Calculated properties

[r2SCANh] Sr₃WO₆ [P2₁/c, no. 14]: net moment = 0.00 μB per atom
[r²SCAN] NdNiGe2 [Cmcm], (111) surface, no spin: surface energy = 1.23 J/m²
[r²SCAN] La₃YW₄B₁₆(211) surface [Pm, no. 6] (remark: may be polar): surface energy = 2.27 J/m²
[r²SCAN] Ca₂Th₂C₃ [I2₁3, no. 199]: net moment = 0.00 μB per atom
[HSE06, on the structure from r2SCAN] CaMgMn2O4 [Pc]: electronic permittivity = 3.42
[r²SCAN] Cs₂RbKHf₂Mo₂N₈(110) surface [P2₁, no. 4]: surface energy = 1.17 J/m²
[an index that was given by hand] AlSiCN [P3m1, no. 156], gap: HSE06, wavelength: 193, period: 100, width: 30, height: 150 (remark: with an index that was given by hand): wire grid's extinction ratio at 193 nm = 39.9 dB, wire grid's transmittance at 193 nm = 29 %, film's refractive index n at 193 nm = 2.13, film's extinction coefficient k at 193 nm = 1.12
[r²SCAN] HfNbV₄ [F4̄3m, no. 216]: computed band gap = 0.00 eV
[PBEsol, with HSE06's band energies] TlScSe2 [R-3m], carriers: electrons: electrons' density-of-states mass on HSE06's bands = 1.92 mₑ
[r2SCAN+rVV10] Na₄UO₅(110) surface [I4/m, no. 87]: ionization potential = 4.47 eV
[r²SCAN] Cs8KYZr3Sb8 [C2]: computed Kane energy of the transition across the least direct gap = 0.00 eV
[r²SCAN] Ba2TaNbO6 [Fm-3m]: shear modulus = 95 GPa, Young's modulus = 238 GPa
[an NMR calculation (GIPAW in r2SCAN-L)] BaMoF₈ [P422, no. 89], element: F: span of ¹⁹F's shielding = 363 ppm
[r2SCAN+U] Cs2CoReO6 [P1]: shear modulus = 7 GPa, Young's modulus = 18 GPa
[r²SCAN] W₂OsN(202̄1) surface [P6̄m2, no. 187]: surface energy = 2.84 J/m²
[r²SCAN] Cs4TlPb2BiO6 [P21]: lattice thermal conductivity in its best direction at 300 K by the Boltzmann equation in r2SCAN = 0.77 W/(m K)
[r2SCAN+rVV10] MgAlAsSe [Pmn21], temperature: 300: lattice thermal conductivity along c at 300 K by the Boltzmann equation in r2SCAN = 21.69 W/(m K)
[r²SCAN] InS [R3̄m, no. 166]: energy of formation = -0.60 eV per atom [observed: InS (Pnnm): formation enthalpy = -133.9 kJ/mol (298 K)]
[HSE] Ba2BiIrO6 [C2/m]: highest vibration at Γ, without the longitudinal shift, in HSE06 = 737 cm⁻¹
[DD-r2SCANH with spin-orbit coupling] CaZr(AsO₄)₂ [I4̄m2, no. 119]: computed band gap = 7.18 eV
[r²SCAN] Ba₄Sn [P4/nbm, no. 125]: largest atomic moment = 0.11 μB, magnetisation = 0.07 T, size of the spin polarisation at Fermi level = 40 %
[HSE] Sr₃PbHf₄Ge₄O₂₀ [P1̄, no. 2]: computed band gap with spin-orbit coupling = 4.80 eV
[r²SCAN] GeSiP₂H₂ [Cm, no. 8]: net moment = 0.00 μB per atom
[r²SCAN] ScAl₃ [R3̄m, no. 166]: shear modulus = 74 GPa, Young's modulus = 176 GPa [observed: ScAl3 (L1_2, Pm-3m): shear modulus = 68 GPa (298 K); ScAl3 (Pm-3m): Young's modulus = 166 GPa (295 K)]